Formula	Symmetry	Case	Theory	Remark	Result	experiment
Ca3CoO	Pm-3m	-	HSE06	doubtful	bulk modulus B_0 48 GPa	-
FePtAuCu	I-4m2	-	EAM (force field)	-	V/N 13 Å³/atom	-
Fe3Pd5	Cmmm	spins alternating (100) planes	LDA	-	N(E) within ~0.4 eV of E_F 1.066 states/eV per atom; maximum local spin moment 3.033 Bohr magnetons	-
TaNb5C3Te6	Cm	-	BEEF-vdW	-	V/N 21 Å³/atom	-
Na₂CoF₂Cl₂	C2/m	parallel magnetic moments	GGA-PBEsol	-	maximum local spin moment 2.536 Bohr magnetons	-
CdO	Fm-3m	-	vdW-DF3-opt2	-	V/N 13 Å³/atom	volume 12.95 Å³/atom (diffraction)
Ti5MoFe6	Immm	-	WC	-	net magnetic moment μ 0.1 μB/atom	-
Hf3PtSe8	P-3m1	-	PET-MAD-S 1.6 (machine-learned potential)	doubtful: it includes the strain energy of another functional's geometry	enthalpy of formation -1.3 eV atom⁻¹	-
V₆TaMn	Cmmm	-	r²SCAN	-	V/N 14 Å³/atom	-
La₂BiTe	Fddd	-	GGA-PBEsol	-	N(E) within ~0.4 eV of E_F 0.527 states/eV per atom	-
AlBiS	Cmc2₁	-	vdW-DF	-	V/N 30 Å³/atom	-
Ag₆Pd	R3̄	-	HSE06	without LO-TO splitting	highest-frequency Γ mode without LO–TO splitting 154 cm^-1	-
Cr₅B₃	I4/mcm	(001) biaxial strain, ε = -1.5%	SCAN+rVV10	-	V/N 9 Å³/atom	unstrained Cr5B3 (I4/mcm): volume 9.91 Å³/atom (diffraction)
NpPd₂Si₂	I4/mmm	(110) biaxial strain, ε = +1.2%	LDA	not the ground state	N(E) within ~0.2 eV of E_F 2.106 states/eV per atom; spin polarisation in the vicinity of the Fermi level 67.37 %; maximum local spin moment 3.358 Bohr magnetons	-
PbBi₂S₄	R3̄m	-	GAM	-	orientationally averaged effective hole mass (harmonic average) 0.699 mₑ	-
Y₃Ru₂In	P4/mmm	-	PET-OMat-S (machine-learned potential)	-	Hill-averaged shear modulus G_H 38.41 GPa; Young's modulus E in the Hill approximation 99.81 GPa; second-order elastic constant C11 155.9 GPa; second-order elastic constant C12 58.71 GPa; second-order elastic constant C13 49.83 GPa; second-order elastic constant C33 123.7 GPa	-
BTe₃O₃F₁₅	P6₃/m	(0001) biaxial strain, ε = -3%	GW (G0W0@r²SCAN)	-	computed electronic band gap 9.1 eV	-
Ni₃Ag₂CuSn₂	Pm	-	vdW-DF-cx	doubtful: it includes the strain energy of another functional's geometry	enthalpy of formation 0.0 eV atom⁻¹	-
Cu₄Al	I4/m	-	AM05	-	N(E) within ~0.2 eV of E_F 0.294 states/eV per atom	-
Tl2FeFCl3	Immm	-	LDA	not the ground state	net magnetic moment μ 0.6 μB/atom	-
Y2MnAl4Ge2	I4/mmm	-	GGA-PBEsol	-	V/N 18 Å³/atom	-
Al₂Si₂O₇	Fd3̄m	-	HSEsol	-	computed smallest direct gap 6.019 eV	-
PdPb	Cmcm	-	GGA-PBEsol	-	Debye temperature from elastic constants 176.0 K	-
HfSnPtSe6	R3	-	r²SCAN+D3(BJ)	-	V/N 25 Å³/atom	-
HfZrVSe6	R3	-	rVV10	-	net magnetic moment μ 0.1 μB/atom	-
Nb₄W₂CoNi	R3̄m	-	r²SCAN	-	N(E) within ~0.2 eV of E_F 0.843 states/eV per atom; spin polarisation in the vicinity of the Fermi level 1.90 %; maximum local spin moment 1.633 Bohr magnetons	-
Bi₂CN₂O₂	P3̄m1	(101̄0) biaxial strain, ε = -1.2%	PET-OMat-S (machine-learned potential)	-	V/N 16 Å³/atom	-
GeSe₃	P2₁/m	+1.6% biaxial strain in (001), no Poisson relaxation	rev-vdW-DF2	-	N(E) within ~0.2 eV of E_F 0.065 states/eV per atom; energy relative to the unstrained structure 2.273 meV/atom; mean in-plane normal stress in the tension-positive convention 0.930 GPa	-
BeHgPbSe₄	Aem2	-	r²SCAN	-	enthalpy of formation -0.4 eV atom⁻¹	-
Fe₃Pt₂Ni	P3m1	-	optB86b-vdW	doubtful: it includes the strain energy of another functional's geometry	enthalpy of formation 0.0 eV atom⁻¹	-
Ti₅Pt₃	P4/mmm	-	MS-B86bl	-	N(E) within ~0.2 eV of E_F 0.903 states/eV per atom	-
ZrNb₂WC₄	C2/m	-	SevenNet-l3i5 (machine-learned potential)	-	lowest optical phonon frequency at Γ (imaginary shown as negative) 68.98 cm^-1	-